DFT results

crystal & symmetry & system & functional & remark & result & expt. \\
\hline
AlB2-type YB$_2$ & - & - & DFT-r2SCAN & - & cell length a 3.299 Å; unit-cell edge length c 3.866 Å & a = 3.3 Å (AlB2 type) \\
SbSeCl & P21/m & sheet, 1 layer & r2SCAN+D3(BJ) & doubtful: it relaxed to a cell whose proportions differ from the given one's by over 8% & electron affinity χ 5.36 eV & - \\
(110) RuTl$_2$Cl$_2$Br$_4$ surface & C2/m & film 11.3 angstroms in thickness & DFT-r2SCAN & - & magnetic moment per atom 0.22 μB/atom & - \\
VYO$_4$ & I4$_1$/amd & substitutional As impurity at the vanadium site (As$_{V}$), on 1 of 8 sublattice sites & DFT (LDA) & doubtful: it includes the strain energy of another functional's geometry & energy of substitution 4.36 eV & - \\
(101) InPt$_2$Sc$_3$ surface & P4/mmm & film 9.4 angstroms in thickness & DFT-PBEsol & - & vacuum work function 3.91 eV & - \\
TaHfSe & P4/nmm & atomically thin sheet, 1-layer & r2SCAN+D3(BJ) & - & ΔH$_f$ -0.79 eV atom⁻¹ & - \\
Nb2TiSe6 & - & As substituting for Se (next to 1 Nb and 2 Ti) in a sheet, 1 in 18 & vdW-DF-C09 & doubtful: it includes the strain energy of another functional's geometry & energy of substitution 1.35 eV & - \\
Sn$_2$TiS$_2$Se$_4$ & P-3m1 & substitutional Sc impurity at the Ti site (Sc$_{Ti}$), on 1 of 4 sublattice sites & rVV10 & doubtful & energy of substitution -0.97 eV & - \\
wolframite-type GaTaO4 & P2/c & Zr substituting for Ga, 25% Zr & DFT-HSE06 & - & calculated width of the largest electronic gap close to E$_F$ 4.721 eV; calculated occupied-unoccupied gap 0.000 eV & undoped GaTaO4 (P2/c): band gap = 4.61 eV (powder, diffuse reflectance) \\
V4SiSe8 & F-43m & (001) surface, 10.0 Å film & PBEsol+DMFT & - & largest lasting magnetic moment of any d shell in the paramagnetic regime 0.965 Bohr magnetons; largest instantaneous d-shell magnetic moment 2.029 Bohr magnetons; QP mass enhancement 2.197 & - \\
Ta3TiNb10Pd2 & Pmmm & - & DFT-r2SCAN & - & V/N 17.4 A^3/atom & - \\
(010) SnNi$_2$Sb surface & Pbcm & film 10.2 angstroms in thickness & DFT-PBEsol & - & N(E) within ~0.2 eV of E$_F$ 0.591 states/eV per atom & - \\